How well do first-principles methods describe RbErO2 (R-3m)?

Lattice constant a: calculated: DFT (PBEsol) 3.442 Å | experiment: 3.45 Å (α-NaFeO2 type)
Lattice constant c: calculated: DFT (PBEsol) 19.23 Å | experiment: 19.4 Å (α-NaFeO2 type)
Volume: calculated: DFT (PBEsol) 16.45 Å³/atom; r2SCAN meta-GGA 16.6 Å³/atom; r2SCAN+rVV10 16.4 Å³/atom; r2SCAN0 16.39 Å³/atom; MACE-MPA-0+D3(BJ) (machine-learned potential) 16.73 Å³/atom | experiment: 16.66 Å³/atom (diffraction)